DFT results

Crystal	Space group	System	Theory	Result	observed
PbBe2Ge2	P4/nmm	+4.5% uniaxial strain parallel to [100]	LDA	calculated VBM–CBM gap 0.00 eV	-
nickel cobalt sulfide (NiCo2S4)	C2/m	-	PET-OMat-S (machine-learned potential)	B0 108 GPa	-
CdI2-type tin(IV) selenide	-	(0001) biaxial strain, ε = +2%	PW91	calculated VBM–CBM gap 0.15 eV	unstrained SnSe2 (1T layered hexagonal (trigonal), P-3m1): band gap 1.0 eV (optical absorption)
GaAlO3	Cm	+1.5% biaxial strain in the (001) plane	SevenNet-l3i5 (machine-learned potential)	ΔE vs. the undeformed cell 4.968 meV atom⁻¹; average in-plane stress (tensile positive) 5.096 GPa	-